PBE+D2 run on ordered MoS1.5Se0.5 (P3m1) finished: calculated band gap = 0.7 eV [experiment: MoS1.5Se0.5 (alloy, P63/mmc): optical gap = 1.79 eV (1 layer, photoluminescence)]
PBE run on yttrium tantalum oxide (YTaO4) (P-4m2) finished: calculated band gap = 2.4 eV [experiment: YTaO4 (phase not stated): optical gap = 5.0 eV (luminescence excitation spectrum)]
HSE06+D3(BJ) run on β-Ag2Te (P2_1/c) finished: calculated band gap = 0.0 eV [experiment: band gap = 0.05 eV]
LDA run on Cd2AsPTe6 (Cm) finished: calculated band gap = 0.0 eV
PBE0@PBE run on ordered Mg0.25Zn0.75O (P3m1), uniaxial [0001] strain of -2% finished: calculated band gap = 3.8 eV [experiment: Mg0.25Zn0.75O (alloy, P63mc): band gap = 3.83 eV (film, optical absorption)]
PBE+D3 run on LaCu2 (P6/mmm), -1.5% biaxial strain in the (11-20) plane, other dimensions held finished: calculated band gap = 0.0 eV
LDA run on ordered InTe0.25Se0.375S0.375 (Cm) finished: calculated band gap = 0.2 eV
PBE+U run on vanadium oxide (VO2), free-standing 2D crystal, at the lattice parameters of WO2 finished: calculated band gap = 0.0 eV
HSE06@PBE run on InAlO3 (I4/mcm) finished: calculated band gap = 2.1 eV
mBJ run on Ga6PAs4Sb (R3) finished: calculated band gap = 1.1 eV
revPBE run on rock-salt TiN (Fm-3m), -1.5% uniaxial strain along [001] finished: calculated band gap = 0.0 eV [experiment: unstrained TiN (rock-salt (B1), Fm-3m): band gap = 0 eV (a metal, no gap)]
PBE run on ordered ZnS0.75Se0.25 (P3m1) finished: calculated band gap = 1.4 eV
PBEsol run on Ni6BC2 (P-62m) finished: calculated band gap = 0.0 eV
PBE+D4 run on magnesium zinc oxide (MgZn2O3) (Cm) finished: calculated band gap = 1.5 eV [experiment: MgZn2O3 (alloy, P63mc): band gap = 3.99 eV (film, optical transmission)]
HSE06 run on tantalum chromium nitride (Ta5Cr5N12) (P321) finished: calculated band gap = 0.0 eV
HSE06 run on hafnium tin oxide (HfSnO4) (P-4m2), pressurized to 20 GPa finished: calculated band gap = 3.8 eV